PBEsol+D3 predicts that Sn<sub>2</sub>GeSe<sub>6</sub> [P-31m] (remark: doubtful: it includes the strain energy of another functional's geometry) has an enthalpy of formation of -0.28 eV per atom. PBE0 predicts that ordered Ba<sub>0.5</sub>Ca<sub>0.5</sub>TiO<sub>3</sub> [Fm-3m] (-0.75% biaxial strain in the (111) plane) has a calculated minimum vertical band gap of 3.990 eV. DFT (PBE) predicts that ScBa2NbO6 [P4/mmm] has a calculated VBM–CBM gap of 0.59 eV. DFT (r2SCAN) predicts that chalcopyrite ZnSiAs<sub>2</sub> [I-42d] has a cell volume per atom of 21.5 Å^3/atom. DFT (PBEsol) predicts that Hf<sub>6</sub>NiSb<sub>2</sub> [P-62m] (+1% biaxial strain in the (0001) plane) has an out-of-plane strain ε<sub>⊥</sub> for the (0001) orientation of -0.892 %. rev-vdW-DF2 predicts that ordered Cd<sub>0.5</sub>Zn<sub>0.5</sub>PbO<sub>2</sub> [P4mm] (at 3 GPa) has a cell volume per atom of 15.7 Å^3/atom. Experiment gives unstrained CsO2 (I4/mmm) a volume of 24.55 Å³/atom (diffraction). PET-OMAD-S (machine-learned potential) gives tetragonal CsO<sub>2</sub> (-1.2% biaxial strain in the (001) plane) a cell volume per atom of 21.7 Å^3/atom. MACE-MPA-0 (machine-learned potential) gives Sr<sub>2</sub>NbTiO<sub>6</sub> [P4/mmm] (at 6 GPa) a cell volume per atom of 12.6 Å^3/atom. GFN1-xTB (tight binding) predicts that hexagonal close-packed Ag (+3% biaxial strain in the (0001) plane, other dimensions held) has a softest optical mode frequency at q = 0 (negative if unstable) of 63.27 cm-1. DFT (PBEsol) predicts that ordered NiGe<sub>0.125</sub>Si<sub>0.875</sub> [Cm] (-0.8% biaxial strain in the (001) plane) (remark: doubtful) has an energy difference ΔE with respect to the unstrained lattice of 1.349 meV/atom. DFT (PBE) gives YMnSe<sub>3</sub> [P6<sub>3</sub>/mmc] a mass per unit volume of 4.903 g/cm³, an avg. NN distance r<sub>NN</sub> of 2.586 Å, a length of lattice vector a of 4.361 Å, a unit-cell edge length c of 15.66 Å and an average first-shell bond length around the Se site of 2.514 Å. DFT (PBEsol) predicts that ordered Ga<sub>0.5</sub>Al<sub>0.5</sub>N [R3m] (+4.5% shear strain between [11-20] and [1-100]) (remark: without LO-TO splitting) has an ω<sub>max</sub>(Γ) of 708 cm-1. DFT (PBEsol) gives PbSi<sub>5</sub>C<sub>5</sub>Sn [Pm] (on the lattice of GeSi5C5Sn) an avg. NN distance r<sub>NN</sub> of 1.957 Å and an avg. NN distance at the Pb site (4 neighbors) of 2.579 Å. Experiment gives unstrained Tl (P63/mmc) a volume of 28.57 Å³/atom (297 K, diffraction). DFT (PBE) predicts that alpha-Tl (-0.5% biaxial strain in the (0001) plane) (remark: doubtful: the k-mesh, or the interpolation on it, may be too coarse) has a cell volume per atom of 31.3 Å^3/atom. DFT-LDA predicts that MoN [P6<sub>3</sub>/mmc] (-1.6% biaxial strain in the (0001) plane) has a density of states within about 0.2 eV of the Fermi energy of 0.380 states/eV per atom. DFT-LDA predicts that Ge3Si3N8 [Pm] (-0.8% biaxial strain in the (010) plane) has a hole effective mass m<sub>h</sub>* harmonically averaged over directions of 1.120 m₀.